Ag by GFN1-xTB (tight binding) → polycrystalline longitudinal elastic wave velocity vl 3.897 km s⁻¹, polycrystalline transverse sound velocity 1.578 km s⁻¹, elastic-constant Debye temperature TD 199.6 K; vs lab value: longitudinal speed of sound 3.65 km/s (isotropic), transverse speed of sound 1660 m/s, Debye temperature 215 K (fcc, 298 K)
Sr2PbSnO6 in No. 225 by MACE-MPA-0 (machine-learned potential) → polycrystalline longitudinal elastic wave velocity vl 5.212 km s⁻¹, polycrystalline transverse sound velocity 2.421 km s⁻¹, elastic-constant Debye temperature TD 330.3 K
In4CN3 in No. 221, on the lattice of Hf4CN3 by MACE-MPA-0 (machine-learned potential) → polycrystalline longitudinal elastic wave velocity vl 7.430 km s⁻¹, polycrystalline transverse sound velocity 3.887 km s⁻¹, elastic-constant Debye temperature TD 569.6 K
PtMg2 in No. 225 by MACE-MPA-0 (machine-learned potential) → polycrystalline longitudinal elastic wave velocity vl 3.802 km s⁻¹, polycrystalline transverse sound velocity 1.870 km s⁻¹, elastic-constant Debye temperature TD 228.8 K
NiGe in No. 194 by r²SCAN → polycrystalline longitudinal elastic wave velocity vl 5.380 km s⁻¹, polycrystalline transverse sound velocity 2.665 km s⁻¹, elastic-constant Debye temperature TD 371.6 K
Cr3AlN in No. 221, on the lattice of Cr3GaN by MACE-MPA-0 (machine-learned potential) → polycrystalline longitudinal elastic wave velocity vl 7.590 km s⁻¹, polycrystalline transverse sound velocity 3.607 km s⁻¹, elastic-constant Debye temperature TD 540.3 K
cubic perovskite NiAgF3 in No. 221 by MACE-MPA-0 (machine-learned potential) → polycrystalline longitudinal elastic wave velocity vl 5.155 km s⁻¹, polycrystalline transverse sound velocity 2.694 km s⁻¹, elastic-constant Debye temperature TD 382.8 K
Mg7V in No. 225 by MACE-MPA-0 (machine-learned potential) (remark: not the ground state) → polycrystalline longitudinal elastic wave velocity vl 5.649 km s⁻¹, polycrystalline transverse sound velocity 3.062 km s⁻¹, elastic-constant Debye temperature TD 364.8 K
MoRu2Al in Fm-3m, on the lattice of NbRu2Al by PET-MAD-S 1.6 (machine-learned potential) → polycrystalline longitudinal elastic wave velocity vl 5.760 km s⁻¹, polycrystalline transverse sound velocity 2.917 km s⁻¹, elastic-constant Debye temperature TD 398.4 K
NaCl-type SnS by r²SCAN → polycrystalline longitudinal elastic wave velocity vl 4.515 km s⁻¹, polycrystalline transverse sound velocity 2.562 km s⁻¹, elastic-constant Debye temperature TD 292.5 K; vs lab value: SnS (Pnma): longitudinal speed of sound 3715 m/s (ultrasonic pulse echo), transverse speed of sound 1701 m/s (ultrasonic pulse echo), Debye temperature 198 K (from elastic constants, ultrasonic pulse echo)
CsCl-type RuSi in No. 221 by r²SCAN → polycrystalline longitudinal elastic wave velocity vl 7.142 km s⁻¹, polycrystalline transverse sound velocity 3.671 km s⁻¹, elastic-constant Debye temperature TD 528.7 K
YPdSb in No. 216, on the lattice of YNiSb by SevenNet-l3i5+D3(BJ) (machine-learned potential) → polycrystalline longitudinal elastic wave velocity vl 4.756 km s⁻¹, polycrystalline transverse sound velocity 2.272 km s⁻¹, elastic-constant Debye temperature TD 276.9 K
cubic GeTiO3 by MACE-MPA-0 (machine-learned potential) → polycrystalline longitudinal elastic wave velocity vl 7.061 km s⁻¹, polycrystalline transverse sound velocity 3.551 km s⁻¹, elastic-constant Debye temperature TD 521.2 K
zinc blende CdSe by SevenNet-0 (machine-learned potential) → polycrystalline longitudinal elastic wave velocity vl 3.424 km s⁻¹, polycrystalline transverse sound velocity 1.559 km s⁻¹, elastic-constant Debye temperature TD 168.4 K; vs lab value: CdSe (P63mc): longitudinal speed of sound 3.86 km/s (single crystal, 300 K, piezoelectrically active mode), Debye temperature 181 K; CdSe (hexagonal, class 6mm, P63mc): transverse speed of sound 1540 m/s (piezoelectrically stiffened shear mode v4D)
B2 CoAl in No. 221 by CHGNet 0.3.0 (machine-learned potential) → polycrystalline longitudinal elastic wave velocity vl 6.312 km s⁻¹, polycrystalline transverse sound velocity 3.013 km s⁻¹, elastic-constant Debye temperature TD 445.3 K; vs lab value: Debye temperature 630 K (calorimetric, adiabatic low-temperature calorimetry)
cubic perovskite PbHfO3 by CHGNet 0.3.0 (machine-learned potential) → polycrystalline longitudinal elastic wave velocity vl 4.984 km s⁻¹, polycrystalline transverse sound velocity 2.443 km s⁻¹, elastic-constant Debye temperature TD 336.2 K